DFT results

Within GGA-PBEsol, NbW₃Ru₂C₃ (space group P3m1, trigonal) is found to have a heat of formation of 0.1 eV atom⁻¹.
Within SOGGA, Ba₃SrO₄ (space group Cmmm, orthorhombic) is found to have a heat of formation of -2.6 eV atom⁻¹.
InAl₃P₃As (space group P3m1, trigonal) was studied in HSE (remark: doubtful: it includes the strain energy of another functional's geometry), where its heat of formation equals -0.6 eV atom⁻¹.
Within GGA-PBEsol, Ca₂RhAgN (space group P4/mmm, tetragonal) is found to have a heat of formation of -0.6 eV atom⁻¹.
Within r²SCAN, Rb₃KBr₄F₄ (space group Amm2, orthorhombic) is found to have a heat of formation of -2.0 eV atom⁻¹.
SnZn₄Te₅ (space group Imm2, orthorhombic) was studied in GGA-PBEsol, where its heat of formation equals -0.3 eV atom⁻¹.
Within GGA-PBEsol, Nb₂Co₂GaSb (space group I4̄2d, tetragonal) is found to have a heat of formation of -0.4 eV atom⁻¹.
Within LDA+SOC, Fr2CsH3 (space group I4/mmm) is found to have a heat of formation of -0.2 eV atom⁻¹.
Within r²SCAN, PbSn₂ZnSeS₃ (space group Cm, monoclinic) is found to have a heat of formation of -0.6 eV atom⁻¹.
Li₃AgCl₄ (space group R3m, rhombohedral) was studied in HSE, where its heat of formation equals -1.6 eV atom⁻¹.
TiNi2As2 (space group P-3m1) was studied in r²SCAN, where its heat of formation equals -0.6 eV atom⁻¹.
Li2CuAsS4 (space group I-42m) was studied in HSE, where its heat of formation equals -0.7 eV atom⁻¹.
Within MS-B86bl, Cs₄TlCl₅ (space group I4, tetragonal) (remark: doubtful: it includes the strain energy of another functional's geometry) is found to have a heat of formation of -1.8 eV atom⁻¹.
SnHfSi₂O₇ (space group C2, monoclinic) was studied in MACE-MPA-0 (machine-learned potential), where its heat of formation equals -2.9 eV atom⁻¹.
Within r2SCAN+D3(BJ)-ATM, Sb3AsO4F4 (space group P1) is found to have a heat of formation of -1.8 eV atom⁻¹.
Experimentally, SrPbO3 (Pnma) has a formation enthalpy of -949.4 kJ/mol (powder, 298.15 K, isoperibol solution calorimetry in 6M HCl). Within r2SCAN+rVV10, SrPbO3 (space group R-3) is found to have a heat of formation of -2.0 eV atom⁻¹.
Ca₂SnF₈ (space group C2/m, monoclinic) was studied in r2SCAN+D3(BJ)-ATM, where its heat of formation equals -3.6 eV atom⁻¹.
Within MACE-MPA-0 (machine-learned potential), Ca₂AgZn₃ (space group R3̄m, rhombohedral) is found to have a heat of formation of -0.3 eV atom⁻¹.
Within LDA, HfPtS₂Se₂ (space group P3m1, trigonal) is found to have a heat of formation of -1.0 eV atom⁻¹.
Within r²SCAN, HfAg₅ (space group P6̄2m, hexagonal) is found to have a heat of formation of 0.1 eV atom⁻¹.
Within LDA, Si₄GeSn₃ (space group Cmm2, orthorhombic) is found to have a heat of formation of 0.1 eV atom⁻¹.
Within r2SCAN+SOC, V₃Pd₆Zn₂Cd (space group Cmmm, orthorhombic) (remark: doubtful: it includes the strain energy of another functional's geometry) is found to have a heat of formation of -0.3 eV atom⁻¹.
Within r²SCAN, Sr₂TiNbO₆ (space group I4/m, tetragonal) is found to have a heat of formation of -3.3 eV atom⁻¹.
SrZrPt₂ (space group P4/mmm, tetragonal) was studied in HSE, where its heat of formation equals -1.0 eV atom⁻¹.
Within rSCAN, ZrSn₂S₃Se₃ (space group P3m1, trigonal) (remark: doubtful: it includes the strain energy of another functional's geometry) is found to have a heat of formation of -0.9 eV atom⁻¹.
SrSnSe2 (space group Cm) was studied in GGA-PBEsol, where its heat of formation equals -1.3 eV atom⁻¹.
Within mBEEF, KSrSb (space group P6₃/mmc, hexagonal) is found to have a heat of formation of -0.9 eV atom⁻¹.
InSn₂ (space group C2/m, monoclinic) was studied in r2SCAN+D3(BJ)-ATM, where its heat of formation equals 0.1 eV atom⁻¹.
Hf₂N₂S (space group P3̄m1, trigonal) was studied in RPA@r2SCAN, where its heat of formation equals -1.9 eV atom⁻¹.
Hg₃Zn₂Te₅ (space group I4̄m2, tetragonal) was studied in r2SCAN+rVV10, where its heat of formation equals -0.3 eV atom⁻¹.
Cs₂Sn₂Br₂Cl₃I (space group Amm2, orthorhombic) was studied in HSE, where its heat of formation equals -1.4 eV atom⁻¹.
Na2TlPSe4 (space group I-42m) was studied in HSE, where its heat of formation equals -0.7 eV atom⁻¹.